Simulation summary

HSE06+D3 predicts that eta-AuSn4 (Ccce) has a formation energy of -0.1 eV per atom. Experimentally, AuSn4 (Aea2) has a formation enthalpy of -0.08188 eV/atom (solution calorimetry). r2SCAN+rVV10 gives BaAl4Se7 (Pc) a formation energy of -1.3 eV per atom. r2SCAN+rVV10, corrected for spin-orbit coupling gives B2 HfRu a formation energy of -0.9 eV per atom. As measured, HfRu (Pm-3m) has a formation enthalpy of -183.6 kJ/mol (calorimetry). rev-vdW-DF2 predicts that cesium tetrachlorocuprate (Cs2CuCl4) (Pnma) has a formation energy of -1.6 eV per atom. revPBE+D3 gives Pb3(B3O7)(NO3) (Pnma) (remark: D3 may have made this false) a formation energy of -1.6 eV per atom. HSE06 predicts that scheelite-type sodium periodate has a formation energy of -0.5 eV per atom. When it is measured, the formation enthalpy is -429.3 kJ/mol (298.15 K). r²SCAN gives cubic cesium silver bismuth bromide a formation energy of -1.3 eV per atom. vdW-DF-cx gives LiCa3OsO6 (R-3c) a formation energy of -2.4 eV per atom. rVV10 predicts that Bi3(TeO6)(BO3) (P63) has a formation energy of -1.6 eV per atom. vdW-DF2 predicts that Ruddlesden-Popper strontium orthotitanate (I4/mmm) has a formation energy of -3.4 eV per atom. In experiments on it, the formation enthalpy is -2288 kJ/mol, or -3.387 eV/atom (298 K, Kubaschewski's thermochemical tables). revPBE predicts that Cs2AgF4 (Cmce) has a formation energy of -2.0 eV per atom. rev-vdW-DF2 gives witherite (barium carbonate) (Pnma) a formation energy of -2.4 eV per atom. In the lab, it shows a formation enthalpy of -1218.8 kJ/mol (298 K). r2SCAN+D4 gives rock-salt CsH (Fm-3m) a formation energy of -0.3 eV per atom. In experiments on it, the formation enthalpy is -49.9 kJ/mol (NaCl type, 298 K). PBEsol gives Na3VB6O13 (P212121) a formation energy of -2.4 eV per atom. PBEsol gives chalcopyrite CuAlSe2 (I-42d) a formation energy of -0.6 eV per atom. r2SCAN+rVV10 gives Mo5Ge3 (P63/mcm) a formation energy of 0.0 eV per atom.